DFT results

EuGe2-type CaSi2 by r2SCAN -> calculated density 2.49 g/cm3, formation energy with respect to competing phases 20 meV atom⁻¹, cohesive energy 4.22 eV atom⁻¹, N(EF) 0.16 per eV per atom [measured: CaSi2 (C12, R-3m): density = 2.5 g/cm³]
beta-Mg2SiO4 by r2SCAN -> modulus of rigidity (G) 115 GPa, Young's modulus 283 GPa [measured: shear modulus = 114 GPa (β, 300 K); Mg2SiO4 (Pnma): Young's modulus = 198 GPa (296 K, from the bulk modulus and Poisson's ratio measured by Chung)]
tetragonal Sr4Zr3O10 (I4/mmm) by r2SCAN -> modulus of rigidity (G) 84 GPa, Young's modulus 211 GPa
LiCr3O(PO4)3 (P21/m), (100) surface by r2SCAN -> surface energy per unit area 0.75 J/m^2
Na3InF6 (P21/c) by r2SCAN -> cell volume per atom 13.3 Å^3/atom
rhombohedral Cd4ZnS5 (R3m) by r2SCAN+rVV10 -> cell volume per atom 23.9 Å^3/atom
tetragonal CrTaO4 (I4_1md) by r2SCAN+U -> calculated density 7.54 g/cm3, formation energy with respect to competing phases -21 meV atom⁻¹
LaPdPtGa2 (P4/nmm), (101) surface by r2SCAN -> surface energy per unit area 1.26 J/m^2
(112) orthorhombic Pt2HfSi surface (Cmcm) by r2SCAN -> electron work function 4.68 eV
Ga2SnGeSe6 (Fdd2) by G0W0 from r2SCAN (with r2SCAN's spin-orbit coupling added) -> theoretical direct QP gap (G₀W₀+SOC) 1.64 eV, smallest vertical gap minus band gap by single-shot GW including spin-orbit effects 0.00 eV
TiMn2Ga5 (I4/mmm) by r2SCAN -> E_f -0.31 eV atom⁻¹
Ni4Ir3 (I4/mmm) by r2SCAN -> E_f 0.06 eV atom⁻¹
orthorhombic Y4Ni3Al (Pmm2) by r2SCAN -> calculated density 5.46 g/cm3, formation energy with respect to competing phases 57 meV atom⁻¹, cohesive energy 4.62 eV atom⁻¹, N(EF) 0.65 per eV per atom
tetragonal FeWO4Cl (P4/nmm) by HSE06+D3 -> cell volume per atom 16.4 Å^3/atom
cubic perovskite AgMgF3 (Pm-3m) by AFQMC on cohesion (against r2SCAN) -> auxiliary-field quantum Monte Carlo correction to the cohesive energy -0.04 eV atom⁻¹
Rb2ZnH4 (Pnma) by r2SCAN -> calculated density 3.10 g/cm3, formation energy with respect to competing phases -45 meV atom⁻¹, cohesive energy 2.08 eV atom⁻¹
LiNbO3-type MgSnO3 by r2SCAN -> theoretical Eg 3.18 eV [measured: MgSnO3 (phase not stated): optical gap = 3.38 eV (film, direct allowed, spray-deposited from 1:1 Mg:Sn solution, annealed at 500 C, Tauc plot)]
four-layer hexagonal BaRuO3 by r2SCAN -> E_f -2.05 eV atom⁻¹
orthorhombic Ti3Be2Si3 (Cmcm) by r2SCAN -> modulus of rigidity (G) 111 GPa, Young's modulus 266 GPa
triclinic AlSbO4·H2O (P-1) by HSE06 -> theoretical Eg 4.05 eV
LuMnSn2 (C2/m) by r2SCAN -> site magnetic moment (max.) 3.86 μ_B, magnetic polarization J 0.00 T, magnitude of the spin polarisation of the Fermi-level density of states 0.00 %, E(lowest non-FM order) − E(FM) -107 meV per magnetic atom
PbMg2F6 (P-31m) by HSE06 -> theoretical Eg 6.74 eV
MgTi4N5 (C2/m) by r2SCAN -> modulus of rigidity (G) 197 GPa, Young's modulus 475 GPa
cubic Fe2MoAl (Fm-3m) by PBEsol+DMFT at 600 K with a fixed double counting, paramagnetic -> Eg (DMFT, paramagnetic) 0.0 eV, DMFT mass enhancement 1/Z 2.11, Sommerfeld constant per formula unit calculated within DMFT 26.3 mJ/(mol K²), largest unscreened (instantaneous) local moment along one axis within DMFT 1.86 μ_B, maximum persistent local moment μ_loc (one Cartesian component, paramagnetic DMFT) 0.74 μ_B
monoclinic K2NaAlO3 (C2/m) by HSE06 -> theoretical smallest direct gap 4.60 eV
monoclinic Ag2CdSiS4 (Pc) by r2SCAN -> calculated density 4.51 g/cm3, formation energy with respect to competing phases -16 meV atom⁻¹, cohesive energy 3.49 eV atom⁻¹
(10-10) trigonal Ca2Mg(CO3)3 surface (P31c) by r2SCAN -> surface energy per unit area 0.74 J/m^2
orthorhombic Sr4NiTaO8 (Cmmm) by r2SCAN+U (remark: the magnetic order is undecided) -> site magnetic moment (max.) 1.12 μ_B, magnetic polarization J 0.06 T, E(lowest non-FM order) − E(FM) 0.0 meV per magnetic atom
cubic Mg6TiO8 (Fm-3m) by r2SCAN -> bulk modulus 148 GPa
hexagonal MnAu3 (P6_3/mmc) by r2SCAN -> E_f -0.21 eV atom⁻¹
(11-20) hexagonal Zr5TiN6 surface (P6_3/mcm) by r2SCAN -> surface energy per unit area 2.00 J/m^2
MnAl2O4 spinel (Fd-3m) by SCAN -> E_f -2.96 eV atom⁻¹ [measured: formation enthalpy = -501.4 kcal/mol, or -3.106 eV/atom (spinel, 298 K)]